Calculated properties

When a (100)-oriented surface of Al$_2$Sc$_2$YN$_5$ (space group C2/m, No. 12) (slab thickness = 4.6 Å) is calculated with PBE, the calculated E$_g$ is 0.00 eV.
We ran HSE06 on the (11-20) surface of Pb3Sn2SSe4 (space group R3m) (8.5 Å film) and found that its calculated E$_g$ is 1.48 eV.
We ran LAK on a (110)-oriented surface of zincblende GaN (slab thickness = 6.4 Å) and found that its calculated E$_g$ is 1.92 eV. In experiments on bulk GaN (zincblende, F-43m), the band gap is 3.3 eV (0 K).
We ran rev-vdW-DF2 on a (001) film of Cu2Sb (about 12 Å thick, with Ge for the outermost Sb) and found that its calculated E$_g$ is 0.00 eV.
When ferroelectric NbLiO$_3$ is calculated with HSE06@PBE, the calculated E$_g$ is 5.45 eV. As measured, NbLiO3 (R3c) has an optical gap of 3.85 eV (single crystal, congruent composition, absorption edge at 322 nm).
When the (11-20) surface of Pb2SnS2Se (space group P3m1) (8.5 Å film) is calculated with r2SCAN, the calculated E$_g$ is 1.27 eV.
We ran PBE0 on TiHf$_3$O$_8$ (space group I$\bar{4}$2m, No. 121) and found that its calculated E$_g$ is 5.75 eV.
We ran HSE06@PBE on HfGeO$_4$ (space group Cmmm, No. 65) and found that its calculated E$_g$ is 3.42 eV.
We ran PBEsol on AlCu$_2$ScO$_4$ (space group C2/m, No. 12) and found that its calculated E$_g$ is 2.00 eV.
When HgCd$_2$S$_3$ (space group P3m1, No. 156) is calculated with PBEsol0, the calculated E$_g$ is 1.77 eV.
When CdCu2SiSe4 (space group Pmn21) is calculated with HSE06, the calculated E$_g$ is 1.62 eV.
We ran HSE06@PBE on an atomically thin sheet of SnGeSb$_4$Te$_8$ (space group P2/m, No. 10) (2 ML) and found that its calculated E$_g$ is 0.59 eV.
When Cd2AsBr (space group No. 156) is calculated with PBE+D3, the calculated E$_g$ is 0.00 eV.
We ran HSE06@PBE on a (0001)-oriented surface of β-Si$_3$N$_4$ (space group P6$_3$/m, No. 176) (slab thickness = 7.3 Å) and found that its calculated E$_g$ is 3.36 eV. Measurements on bulk Si3N4 (amorphous) find a band gap of 5.0 eV (298 K).
We ran PBEsol on a (001)-oriented surface of Co$_2$MoB$_4$ (space group Immm, No. 71) (slab thickness = 18.6 Å) and found that its calculated E$_g$ is 0.00 eV.
When VB (space group Fm$\bar{3}$m, No. 225) is calculated with r2SCAN, the calculated E$_g$ is 0.00 eV. In experiments on VB (Cmcm), the band gap is 0 eV (metallic, no gap).
When a sheet of HfSSe (space group P-3m1) (2 layers) is calculated with PBEsol, the calculated E$_g$ is 0.62 eV.
We ran PBE on TiSiC$_2$ (space group P3m1, No. 156) and found that its calculated E$_g$ is 1.07 eV.
We ran optB86b-vdW on an atomically thin sheet of GaSe (space group P$\bar{6}$m2, No. 187) (2 ML) and found that its calculated E$_g$ is 1.42 eV. Measurements on GaSe (two tetralayers, P-6m2) find a band gap of 3.0 eV (few layers, film, 2 layers, 77 K, STS).
We ran PBE0 on rock-salt RbH (space group Fm-3m) and found that its calculated E$_g$ is 4.23 eV. Measurements on it find an optical gap of 4.91 eV (at an unstated temperature, by optical transmission).
We ran HSE06@PBE on MgKAs (space group P4/nmm, No. 129) and found that its calculated E$_g$ is 1.78 eV.
When GaInSc$_2$Y$_4$N$_8$ (space group Cm, No. 8) is calculated with r2SCAN, the calculated E$_g$ is 1.20 eV.
We ran HSE06 on a (010)-oriented surface of Hg$_3$CdZn$_2$Te$_6$ (space group Cm, No. 8) (slab thickness = 20.1 Å) and found that its calculated E$_g$ is 1.29 eV.
When a (0001)-oriented surface of alpha-Ga$_2$O$_3$ (slab thickness = 4.5 Å) is calculated with revPBE, the calculated E$_g$ is 2.50 eV. Measurements on bulk Ga2O3 (α, corundum, R-3c) find a band gap of 5.1 eV.
We ran HSE06 on the (0001) surface of beta-Sn3N4 (space group P63/m) (8.7 Å film) and found that its calculated E$_g$ is 0.86 eV. Measurements on bulk Sn3N4 (γ, spinel, Fd-3m) find a band gap of 1.6 eV (direct, approximate).
We ran PBE on an atomically thin sheet of GaInSSe (space group R3m, No. 160) (2 ML) and found that its calculated E$_g$ is 1.22 eV.
When an atomically thin sheet of Pt$_2$PbSnS$_3$Se$_5$ is calculated with HSE03, the calculated E$_g$ is 0.89 eV.
We ran r²SCAN+rVV10 on LiCoAs (space group P4/nmm) and found that its calculated E$_g$ is 0.00 eV.
When a (100)-oriented surface of In$_2$NAs (space group Pmn2$_1$, No. 31) (slab thickness = 7.8 Å) is calculated with PBEsol, the calculated E$_g$ is 0.78 eV.
We ran PBE on a (001)-oriented surface of TaZr$_2$C$_3$ (space group I4/mmm, No. 139) (slab thickness = 13.8 Å) and found that its calculated E$_g$ is 0.00 eV.
We ran LDA on a (100)-oriented surface of W$_2$NbSi$_6$ (space group C2/m, No. 12) (slab thickness = 11.9 Å) and found that its calculated E$_g$ is 0.00 eV.
We ran PBE on a (10$\bar{1}$1)-oriented surface of corundum-type In$_2$O$_3$ (slab thickness = 9.2 Å) and found that its calculated E$_g$ is 0.87 eV. In experiments on bulk In2O3 (corundum (α), R-3c), the optical gap is 3.7 eV.